Calculated properties

With HSE06+D3(BJ), we obtain for C12H14Ru [P212121] (at 4.5 GPa) (remark: doubtful: the cell isn't fully relaxed) a calculated smallest direct gap of 4.084 eV. With PET-OMAD-S (machine-learned potential), we obtain for magnesium cyanamide (MgCN2) [I-42d] a volume of 13.8 Å³ per atom. Calculations on C6FCl2N3O6 [C2] (at 1.5 GPa) with HSE06+D3 yield a volume of 13.5 Å³ per atom. With r²SCAN, we obtain for ordered Mg0.375Cd0.25Zn0.375O [Cm] a calculated band gap of 1.05 eV. With GGA-PBEsol, we obtain for Zr2IrCo [R-3m] (+1.5% shear strain between [110] and [001]) a mean distance to the nearest neighbour of 2.767 Å, a shortest distance from Co to its first shell of neighbours of 2.765 Å and a longest distance from Co to its first shell of neighbours of 2.808 Å. With r²SCAN, we obtain for thallium tungsten oxide (Tl6WO12) [R-3] (+6.75% shear deformation between [11-20] and [0001]) a mean distance to the nearest neighbour of 2.054 Å, a shortest distance from O to its first shell of neighbours of 1.909 Å and a longest distance from O to its first shell of neighbours of 2.417 Å. With GGA-PBEsol, we obtain for the Mn-Fe-Ni compound MnFe3Ni12 [P4/mmm] a density of 9.014 g/cm³, a mean distance to the nearest neighbour of 2.459 Å, a lattice constant a of 3.495 Å, a lattice constant c of 13.97 Å and a mean distance from the Fe site to its 12 nearest neighbours of 2.466 Å. With HSE, we obtain for chalcopyrite silver gallium selenide (+2.25% shear deformation between [001] and [110]) a calculated smallest direct gap of 1.447 eV, a median energy of the optical transitions of 5.864 eV, an energy relative to the unstrained cell of 1.002 meV/atom and a shear stress of 0.568 GPa. Measurements on unstrained AgGaSe2 (I-42d) find a band gap of 1.8 eV (powder, optical band gap). Calculations on Si3N [Cmmm] (at 1.5 GPa) with HSEsol yield a calculated band gap of 0.00 eV. Calculations on Ta12RhAuSb2 [Pmm2] (-0.8% biaxial strain in the (001) plane) with GGA-PBEsol yield a volume of 17.3 Å³ per atom. Calculations on Sb3Ga2N5 [I-4m2] with GGA-PBEsol yield a density of states within about 0.2 eV of the Fermi level of 0.211 states/eV per atom. With optB88-vdW, we obtain for sodium yttrium bismuth oxide (Na2YBiO4) [P2/m] (remark: doubtful: it includes the strain energy of another functional's geometry) a formation energy of -2.34 eV per atom. Calculations on NbWMo2Co12 [P-6m2] with r²SCAN (remark: doubtful: it includes the strain energy of another functional's geometry) yield a formation energy of 0.06 eV per atom. Calculations on RuPd2NiSi4 [Pm] with r²SCAN yield a formation energy of -0.54 eV per atom. Calculations on Ce2AsCl2I [P4mm] (+3% [001] uniaxial strain) with GGA-PBEsol yield a lattice constant a of 4.310 Å, a lattice constant c of 8.129 Å, a density of 6.081 g/cm³, a mean distance to the nearest neighbour of 3.002 Å, a shortest distance from Cl to its first shell of neighbours of 2.906 Å and a longest distance from Cl to its first shell of neighbours of 3.048 Å. Calculations on Cu2CdSiSe4 [I-42m] with WC yield a formation energy of -0.36 eV per atom.